Q: What does hybrid DFT (HSE06) give for rhombohedral Ag6BiF12 [R-3]?
A: The calculated smallest direct gap is 0.20 eV.

Task: estimate the G0W0 from r²SCAN result for tetragonal Ba3Hf2O7 [I4/mmm].
Answer: p-type Fermi surface complexity factor Nv*K* from G0W0 3.5, minimum directional hole effective mass (G₀W₀) 1.86 mₑ, G0W0 hole effective mass along the heaviest direction 3.93 mₑ, assured p-type complexity factor calculated with G0W0 2.2 and assured valence-band density of states effective mass in the G0W0 approximation 4.12 mₑ

Task: estimate the DFT (r2SCAN) result for orthorhombic Pr2Si [Pnma].
Answer: ΔHf -0.56 eV per atom

Task: estimate the PBEsol, with independent particles result for Pd5GaP [P4/mmm] (gap: HSE06, wavelength: 193, period: 100, width: 30, height: 150).
Answer: index of refraction of the film at 193 nm 1.77 and film extinction coefficient at 193 nm 1.61

Q: What does hybrid DFT (HSE06) give for orthorhombic ZnSiN2 [Pna21]?
A: The maximum directional lattice thermal conductivity κ_lat at T = 300 K (BTE with HSE06 force constants) is 60.38 W/(m·K).

Q: What does DFT (r2SCAN) give for a (001)-oriented surface of orthorhombic NiCu3 [Cmmm]?
A: The surface formation energy is 1.59 J/m².

Q: What does Eliashberg theory (on r²SCAN's linear response, with PBEsol's spin-orbit correction) give for tetragonal W2B [I4/m]?
A: The clean-limit coherence length (r2SCAN, with any SOC correction) is 81 nm, the product λ⟨ω²⟩ of EPC constant and mean square phonon frequency in r2SCAN, with any SOC correction is 510 meV² and the ω_log (r2SCAN, with any SOC correction) is 20.3 meV.

Q: What does DFT (r2SCAN) give for Sr3ZnO [Pm-3m]?
A: The total magnetic moment per atom is 0.00 μB/atom.

Task: estimate the DFT (r2SCAN) result for monoclinic Co4MnS8 [C2/m].
Answer: maximum on-site magnetic moment 3.46 Bohr magnetons, μ0M 0.19 T, absolute spin polarisation at the Fermi level 26 % and energy by which FM order is favored over the best competing order 17 meV per magnetic atom

Task: estimate the DFT (r2SCAN) result for a (101)-oriented surface of tetragonal Li2CoGa8 [P4/mmm] (non-spin-polarized).
Answer: work function Φ 3.86 eV

Task: estimate the Boltzmann equation in r²SCAN result for monoclinic SrCaYRuO6 [P2_1] (temperature: 300) (remark: without scattering by spins).
Answer: directionally averaged lattice contribution to the thermal conductivity at 300 K (DFT, r2SCAN) 2.91 W/(m·K), lowest principal lattice thermal conductivity at 300 K from the phonon Boltzmann equation with r2SCAN force constants 2.81 W/(m·K) and max-to-min anisotropy ratio of the phonon thermal conductivity at 300 K from r²SCAN BTE calculations 1.06

Q: What does DFT (r2SCAN) give for hexagonal YbFe6Ge6 [P6/mmm]?
A: The compression modulus is 127 GPa.

Task: estimate the r²SCAN+rVV10 result for trigonal Mg2Ga2Se2S3 [P-3m1].
Answer: shear modulus G 25 GPa and tensile modulus 62 GPa

Task: estimate the the Boltzmann equation for a metal (on r²SCAN's electron-phonon coupling, with PBEsol's spin-orbit correction) result for orthorhombic Y3HgSe2 [Immm].
Answer: r2SCAN electron mean free path at 300 K, including any spin-orbit correction 7.3 nm, electron-phonon resistivity ρe-ph at T = 300 K 42.02 μΩ·cm, r2SCAN resistivity of a square wire of width 8 nm at 300 K, including any spin-orbit correction 53.9 μΩ·cm, electron transport relaxation time τtr at 300 K (Drude model, r2SCAN, incl. any SOC correction) 14.4 fs, ρ_max/ρ_min over directions (r2SCAN, SOC-corrected where applicable) 1.38 and electrical resistivity due to phonon scattering at 300 K in the direction of highest conductivity (r²SCAN plus any spin-orbit coupling correction) 36.25 μΩ·cm

Q: What does DFT (r2SCAN) give for monoclinic Ba2SrWO6 [C2/m]?
A: The density is 6.73 g cm⁻³, the ΔE vs. competing phases is -37 meV/atom and the E_coh is 6.08 eV per atom.

Q: What does r²SCAN+rVV10 give for orthorhombic K2NaInSb2 [Cmce]?
A: The BTE-calculated LTC along the a axis at 300 K using r2SCAN is 1.83 W/(m·K), the κph(300 K) parallel to b from the Peierls–Boltzmann equation at the r²SCAN level is 0.89 W/(m·K), the c-axis κ_lat at 300 K from first-principles Boltzmann transport (r²SCAN) is 1.86 W/(m·K), the r2SCAN BTE mean free path Λ50 at 50% thermal conductivity accumulation at 300 K is 24.7 nm, the lattice contribution to the thermal conductivity at 300 K (directional average, single isotope per element, r2SCAN + BTE) is 1.53 W/(m·K) and the four-phonon (4ph) share of scattering among the phonons responsible for heat transport at 300 K from the Peierls–Boltzmann equation in r2SCAN is 7.3 %.

Q: What does DFT (r2SCAN) give for Th2In [I4/mcm]?
A: The density is 10.39 g cm⁻³, the ΔE vs. competing phases is 8 meV/atom, the E_coh is 5.04 eV per atom and the DOS(EF) is 0.81 per eV per atom.

Task: estimate the hybrid DFT (HSE06) result for monoclinic SbAs3Se6 [P2_1/m].
Answer: calculated bandgap energy 0.94 eV

Q: What does DFT (r2SCAN) give for a (111)-oriented surface of cubic Cs2AgAlCl6 [Fm-3m]?
A: The surface formation energy is 0.22 J/m².

Task: estimate the r²SCAN+U result for monoclinic CuFeV4O12 [C2] (remark: the magnetic order is undecided).
Answer: total magnetic moment per atom 0.00 μB/atom

Q: What does r²SCAN+rVV10 give for tetragonal Sr4LaTe5 [I4/mmm]?
A: The smallest principal value of ħω_p is 0.70 eV, the intermediate principal plasma energy normalized to the largest is 1, the solar absorptivity of a planar surface is 78 %, the visible light transmittance of a film 200 nm thick is 45 %, the plasmonic quality factor −ε1/ε2 at 555 nm is 0.00 and the optical reflectivity at a wavelength of 555 nm is 17 %.

Task: estimate the DFT (r2SCAN) result for trigonal BaZnOTe [P3m1].
Answer: compression modulus 47 GPa

Task: estimate the r²SCAN, for the best-conducting or the mean polarisation result for cubic Zr3TlN [Pm-3m] (remark: above a zero of ε1 at 0.26 eV that is too damped to count).
Answer: energy of the first plasmon for the polarisation of highest conductivity or averaged over polarisations 16.55 eV

Q: What does DFT-PBEsol give for orthorhombic ScRu2B3 [Cmcm]?
A: The density is 7.47 g cm⁻³, the ΔE vs. competing phases is 6 meV/atom and the DOS(EF) is 0.30 per eV per atom.

Q: What does DFT (r2SCAN) give for a (310)-oriented surface of tetragonal Nb8Re [I4/mmm]?
A: The work function Φ is 3.95 eV.

Task: estimate the DFT-PBEsol result for rhombohedral TiVC2 [R-3m].
Answer: ω_log 40.8 meV, intrinsic London penetration depth 50 nm, ξ_clean 169 nm, superconducting gap anisotropy on the Fermi surface 66 % and twice the first moment of the Eliashberg function α²F(ω) 1254 meV²

Q: What does hybrid DFT (HSE06) give for monoclinic HgCd2S3 [Cc]?
A: The calculated bandgap energy is 1.49 eV.

Measurements on SrCO3 (Pnma) find a volume of 12.84 Å³/atom (diffraction).
Q: What does DFT (r2SCAN) give for aragonite-type SrCO3?
A: The cell volume per atom is 12.9 Å³/atom.

Q: What does isotropic Eliashberg theory in r²SCAN give for rhombohedral ZrTaC2 [R-3m]?
A: The isotropic Eliashberg Tc is 4.2 K.

Task: estimate the r²SCAN+rVV10 result for tetragonal ordered MgTe0.75Se0.25 [P-4m2].
Answer: density 3.70 g cm⁻³, ΔE vs. competing phases 19 meV/atom and E_coh 3.31 eV per atom

Task: estimate the HSE06+D3 result for orthorhombic HfSnO4 [Cmmm].
Answer: calculated smallest direct gap 4.28 eV, density 8.24 g cm⁻³ and ΔE vs. competing phases 35 meV/atom

Task: estimate the r²SCAN+U result for rhombohedral CaLa2CoO6 [R-3].
Answer: compression modulus 140 GPa